DFT-r2SCAN gives Sr3Ga3N5 in P-1, #2 a ratio of bulk modulus to shear modulus of 2.11, a compressional wave velocity of 5.61 km s⁻¹, a speed of sound (transverse waves) of 3.03 km s⁻¹, a Debye velocity of 3.38 km s⁻¹, a Debye temperature of 405 K and a minimum lattice thermal conductivity κ_min of 1.1 W/(m K).
DFT-r2SCAN predicts that BaNiAuSn2 in P4/nmm, #129 (remark: metallic, and in good metals electrons carry most of the heat) has a ratio of bulk modulus to shear modulus of 2.50, a compressional wave velocity of 3.54 km s⁻¹, a speed of sound (transverse waves) of 1.81 km s⁻¹, a Debye velocity of 2.02 km s⁻¹, a Debye temperature of 209 K and a minimum lattice thermal conductivity κ_min of 0.48 W/(m K).
DFT-r2SCAN predicts that V2CoAl in I4/mmm, #139 (remark: metallic, and in good metals electrons carry most of the heat) has a ratio of bulk modulus to shear modulus of 1.77, a compressional wave velocity of 7.17 km s⁻¹, a speed of sound (transverse waves) of 4.07 km s⁻¹, a Debye velocity of 4.52 km s⁻¹, a Debye temperature of 578 K and a minimum lattice thermal conductivity κ_min of 1.6 W/(m K).
DFT-r2SCAN predicts that FeRh3Ga2 in P-3m1, #164 (remark: metallic, and in good metals electrons carry most of the heat) has a ratio of bulk modulus to shear modulus of 3.05, a compressional wave velocity of 5.46 km s⁻¹, a speed of sound (transverse waves) of 2.61 km s⁻¹, a Debye velocity of 2.94 km s⁻¹, a Debye temperature of 368 K and a minimum lattice thermal conductivity κ_min of 1.1 W/(m K).
r2SCAN+rVV10 gives C21H13CdNO4 in P-1 a ratio of bulk modulus to shear modulus of 2.53, a compressional wave velocity of 4.15 km s⁻¹, a speed of sound (transverse waves) of 2.11 km s⁻¹, a Debye velocity of 2.37 km s⁻¹, a Debye temperature of 325 K and a minimum lattice thermal conductivity κ_min of 0.99 W/(m K).
DFT-r2SCAN gives Ti4CoGa3 in P4/mmm (remark: metallic, and in good metals electrons carry most of the heat) a ratio of bulk modulus to shear modulus of 1.97, a compressional wave velocity of 5.85 km s⁻¹, a speed of sound (transverse waves) of 3.22 km s⁻¹, a Debye velocity of 3.59 km s⁻¹, a Debye temperature of 434 K and a minimum lattice thermal conductivity κ_min of 1.1 W/(m K).
DFT-r2SCAN gives Sr5Pa3O12 in P-62m, #189 (remark: metallic, and in good metals electrons carry most of the heat) a ratio of bulk modulus to shear modulus of 1.86, a compressional wave velocity of 4.98 km s⁻¹, a speed of sound (transverse waves) of 2.79 km s⁻¹, a Debye velocity of 3.10 km s⁻¹, a Debye temperature of 365 K and a minimum lattice thermal conductivity κ_min of 0.92 W/(m K).
DFT-r2SCAN gives Y6SnGe2S3 in C2/m (remark: metallic, and in good metals electrons carry most of the heat) a ratio of bulk modulus to shear modulus of 1.69, a compressional wave velocity of 5.00 km s⁻¹, a speed of sound (transverse waves) of 2.88 km s⁻¹, a Debye velocity of 3.20 km s⁻¹, a Debye temperature of 328 K and a minimum lattice thermal conductivity κ_min of 0.71 W/(m K).
DFT-r2SCAN predicts that Nb2Cr3Ru in P63/mmc (remark: metallic, and in good metals electrons carry most of the heat) has a ratio of bulk modulus to shear modulus of 2.21, a compressional wave velocity of 5.53 km s⁻¹, a speed of sound (transverse waves) of 2.94 km s⁻¹, a Debye velocity of 3.29 km s⁻¹, a Debye temperature of 401 K and a minimum lattice thermal conductivity κ_min of 1.1 W/(m K).
DFT-r2SCAN predicts that TaNb2W2 in Cmcm, #63 (remark: metallic, and in good metals electrons carry most of the heat) has a ratio of bulk modulus to shear modulus of 4.04, a compressional wave velocity of 4.62 km s⁻¹, a speed of sound (transverse waves) of 1.99 km s⁻¹, a Debye velocity of 2.25 km s⁻¹, a Debye temperature of 261 K and a minimum lattice thermal conductivity κ_min of 0.72 W/(m K).
DFT-r2SCAN gives SrPdAl4 in Pmma, #51 (remark: metallic, and in good metals electrons carry most of the heat) a ratio of bulk modulus to shear modulus of 1.41, a compressional wave velocity of 5.12 km s⁻¹, a speed of sound (transverse waves) of 3.09 km s⁻¹, a Debye velocity of 3.42 km s⁻¹, a Debye temperature of 374 K and a minimum lattice thermal conductivity κ_min of 0.85 W/(m K).
DFT-r2SCAN gives Tb2Ti2O5S2 in I4/mmm, #139 a ratio of bulk modulus to shear modulus of 2.13, a compressional wave velocity of 6.46 km s⁻¹, a speed of sound (transverse waves) of 3.47 km s⁻¹, a Debye velocity of 3.87 km s⁻¹, a Debye temperature of 469 K and a minimum lattice thermal conductivity κ_min of 1.2 W/(m K).
DFT-r2SCAN gives CuAlGe2S6 in C2/c a ratio of bulk modulus to shear modulus of 1.55, a compressional wave velocity of 3.97 km s⁻¹, a speed of sound (transverse waves) of 2.34 km s⁻¹, a Debye velocity of 2.59 km s⁻¹, a Debye temperature of 275 K and a minimum lattice thermal conductivity κ_min of 0.61 W/(m K).
DFT-r2SCAN predicts that La3Rh2Cu2Si4 in Immm (remark: metallic, and in good metals electrons carry most of the heat) has a ratio of bulk modulus to shear modulus of 1.72, a compressional wave velocity of 5.46 km s⁻¹, a speed of sound (transverse waves) of 3.12 km s⁻¹, a Debye velocity of 3.47 km s⁻¹, a Debye temperature of 384 K and a minimum lattice thermal conductivity κ_min of 0.90 W/(m K).
DFT-r2SCAN gives SrRh6Sn3As in P-6m2, #187 (remark: metallic, and in good metals electrons carry most of the heat) a ratio of bulk modulus to shear modulus of 2.31, a compressional wave velocity of 5.03 km s⁻¹, a speed of sound (transverse waves) of 2.63 km s⁻¹, a Debye velocity of 2.95 km s⁻¹, a Debye temperature of 336 K and a minimum lattice thermal conductivity κ_min of 0.84 W/(m K).
DFT-r2SCAN predicts that Y3Fe6Co2Ni in R-3m, #166 (remark: metallic, and in good metals electrons carry most of the heat) has a ratio of bulk modulus to shear modulus of 2.01, a compressional wave velocity of 5.20 km s⁻¹, a speed of sound (transverse waves) of 2.84 km s⁻¹, a Debye velocity of 3.17 km s⁻¹, a Debye temperature of 378 K and a minimum lattice thermal conductivity κ_min of 0.97 W/(m K).
DFT-r2SCAN predicts that ScV4Si3 in Amm2, #38 (remark: metallic, and in good metals electrons carry most of the heat) has a ratio of bulk modulus to shear modulus of 1.34, a compressional wave velocity of 7.42 km s⁻¹, a speed of sound (transverse waves) of 4.53 km s⁻¹, a Debye velocity of 5.01 km s⁻¹, a Debye temperature of 614 K and a minimum lattice thermal conductivity κ_min of 1.6 W/(m K).
r2SCAN+rVV10 predicts that CaMgTe2 in R-3m has a ratio of bulk modulus to shear modulus of 1.63, a compressional wave velocity of 4.28 km s⁻¹, a speed of sound (transverse waves) of 2.49 km s⁻¹, a Debye velocity of 2.76 km s⁻¹, a Debye temperature of 268 K and a minimum lattice thermal conductivity κ_min of 0.55 W/(m K).
DFT-r2SCAN predicts that WAl4 in Cm, #8 (remark: metallic, and in good metals electrons carry most of the heat) has a ratio of bulk modulus to shear modulus of 1.49, a compressional wave velocity of 6.24 km s⁻¹, a speed of sound (transverse waves) of 3.71 km s⁻¹, a Debye velocity of 4.11 km s⁻¹, a Debye temperature of 487 K and a minimum lattice thermal conductivity κ_min of 1.2 W/(m K).
DFT-r2SCAN predicts that La2YTaO7 in Cmcm, #63 has a ratio of bulk modulus to shear modulus of 1.98, a compressional wave velocity of 6.09 km s⁻¹, a speed of sound (transverse waves) of 3.34 km s⁻¹, a Debye velocity of 3.73 km s⁻¹, a Debye temperature of 454 K and a minimum lattice thermal conductivity κ_min of 1.2 W/(m K).
DFT-r2SCAN gives Nb2V2C3 in C2/m, #12 (remark: metallic, and in good metals electrons carry most of the heat) a ratio of bulk modulus to shear modulus of 1.62, a compressional wave velocity of 7.98 km s⁻¹, a speed of sound (transverse waves) of 4.64 km s⁻¹, a Debye velocity of 5.15 km s⁻¹, a Debye temperature of 681 K and a minimum lattice thermal conductivity κ_min of 1.9 W/(m K).
DFT-r2SCAN gives TmCoSi in Pnma (remark: metallic, and in good metals electrons carry most of the heat) a ratio of bulk modulus to shear modulus of 1.61, a compressional wave velocity of 4.84 km s⁻¹, a speed of sound (transverse waves) of 2.82 km s⁻¹, a Debye velocity of 3.13 km s⁻¹, a Debye temperature of 370 K and a minimum lattice thermal conductivity κ_min of 0.92 W/(m K).
DFT-r2SCAN gives TmPtAs in P63/mmc, #194 (remark: metallic, and in good metals electrons carry most of the heat) a ratio of bulk modulus to shear modulus of 2.71, a compressional wave velocity of 3.91 km s⁻¹, a speed of sound (transverse waves) of 1.94 km s⁻¹, a Debye velocity of 2.18 km s⁻¹, a Debye temperature of 241 K and a minimum lattice thermal conductivity κ_min of 0.60 W/(m K).
DFT-r2SCAN predicts that Mn5Ga6 in C2/m, #12 (remark: metallic, and in good metals electrons carry most of the heat) has a ratio of bulk modulus to shear modulus of 1.72, a compressional wave velocity of 4.58 km s⁻¹, a speed of sound (transverse waves) of 2.62 km s⁻¹, a Debye velocity of 2.91 km s⁻¹, a Debye temperature of 351 K and a minimum lattice thermal conductivity κ_min of 0.90 W/(m K).
DFT-r2SCAN predicts that BiCuS in P1 has a ratio of bulk modulus to shear modulus of 3.05, a compressional wave velocity of 2.75 km s⁻¹, a speed of sound (transverse waves) of 1.31 km s⁻¹, a Debye velocity of 1.48 km s⁻¹, a Debye temperature of 152 K and a minimum lattice thermal conductivity κ_min of 0.36 W/(m K).
r2SCAN+rVV10 gives C12H14AgN3O3S in Pc, #7 a ratio of bulk modulus to shear modulus of 2.27, a compressional wave velocity of 4.03 km s⁻¹, a speed of sound (transverse waves) of 2.12 km s⁻¹, a Debye velocity of 2.37 km s⁻¹, a Debye temperature of 335 K and a minimum lattice thermal conductivity κ_min of 1.0 W/(m K).
DFT-r2SCAN predicts that BaNbS3 in P63/mmc (remark: metallic, and in good metals electrons carry most of the heat) has a ratio of bulk modulus to shear modulus of 4.09, a compressional wave velocity of 3.92 km s⁻¹, a speed of sound (transverse waves) of 1.69 km s⁻¹, a Debye velocity of 1.90 km s⁻¹, a Debye temperature of 197 K and a minimum lattice thermal conductivity κ_min of 0.49 W/(m K).
DFT-r2SCAN predicts that CaYCu2Ge2 in P-3m1, #164 (remark: metallic, and in good metals electrons carry most of the heat) has a ratio of bulk modulus to shear modulus of 1.85, a compressional wave velocity of 4.81 km s⁻¹, a speed of sound (transverse waves) of 2.69 km s⁻¹, a Debye velocity of 3.00 km s⁻¹, a Debye temperature of 329 K and a minimum lattice thermal conductivity κ_min of 0.77 W/(m K).
DFT-r2SCAN predicts that CaPdTe in P63/mmc has a ratio of bulk modulus to shear modulus of 2.92, a compressional wave velocity of 3.84 km s⁻¹, a speed of sound (transverse waves) of 1.86 km s⁻¹, a Debye velocity of 2.09 km s⁻¹, a Debye temperature of 216 K and a minimum lattice thermal conductivity κ_min of 0.50 W/(m K).
DFT-r2SCAN gives Sc4ZrPd in P4/mmm (remark: metallic, and in good metals electrons carry most of the heat) a ratio of bulk modulus to shear modulus of 2.09, a compressional wave velocity of 5.01 km s⁻¹, a speed of sound (transverse waves) of 2.71 km s⁻¹, a Debye velocity of 3.02 km s⁻¹, a Debye temperature of 320 K and a minimum lattice thermal conductivity κ_min of 0.74 W/(m K).
r2SCAN+rVV10 predicts that Ca3Cu2 in Cmc21, #36 (remark: metallic, and in good metals electrons carry most of the heat) has a ratio of bulk modulus to shear modulus of 2.08, a compressional wave velocity of 4.05 km s⁻¹, a speed of sound (transverse waves) of 2.19 km s⁻¹, a Debye velocity of 2.44 km s⁻¹, a Debye temperature of 242 K and a minimum lattice thermal conductivity κ_min of 0.52 W/(m K).
Measurements on InBi (P4/nmm) find a Debye temperature of 139.8 K (calorimetric, low-temperature specific heat). r2SCAN+rVV10 predicts that InBi in P63mc (remark: metallic, and in good metals electrons carry most of the heat) has a ratio of bulk modulus to shear modulus of 2.38, a compressional wave velocity of 2.90 km s⁻¹, a speed of sound (transverse waves) of 1.51 km s⁻¹, a Debye velocity of 1.68 km s⁻¹, a Debye temperature of 149 K and a minimum lattice thermal conductivity κ_min of 0.29 W/(m K).